Computed values

At the r²SCAN level, As1 Bi1 K2 Li4 (space group Pmm2) shows an average electron effective mass of 0.20 mₑ. According to SCAN, Au2Al (space group I4/mcm) (on the lattice of Au2In) (remark: doubtful) has an average DOS within approximately ±0.2 eV of the Fermi level of 0.310 states/eV per atom. At the GGA-PBEsol level, Ba3 Ca1 Fe1 O9 Ru1 (space group P3m1) (remark: doubtful) shows a G_Hill of 68.93 GPa, a Hill-averaged Young's modulus of 175.4 GPa, a νH of 0.273, an isotropic aggregate VP of 5.901 km/s, a transverse wave speed cT in a polycrystalline solid of 3.299 km/s and a ΘD (elastic) of 463.1 K. According to DFT-LDA, Sb1 Si1 V1 (space group P4/nmm) has a mean atomic volume of 15.9 Å^3/atom. At the PET-OMat-S (machine-learned potential) level, Ag1 Cu1 Ga2 O4 (space group P-6m2) (-3.6% (0001) biaxial strain, out-of-plane dimension fixed) shows an energy relative to the unstrained structure of 31.20 meV atom⁻¹ and a mean in-plane stress σ∥ (positive = tensile) of -12.68 GPa. At the TASK level, S5 Ta2 Te1 W1 (space group P3m1) shows an average DOS within approximately ±0.2 eV of the Fermi level of 0.656 states/eV per atom. At the HSE level, Ti6GaSi (space group Pm-3) shows an average DOS within approximately ±0.2 eV of the Fermi level of 1.063 states/eV per atom. At the HISS level, Ga4 Mn1 (space group Im-3m) shows a computed electronic band gap of 0.00 eV. In experiments on Ga4 Mn1 (Im-3m), the band gap is 0 eV (a metal, no gap).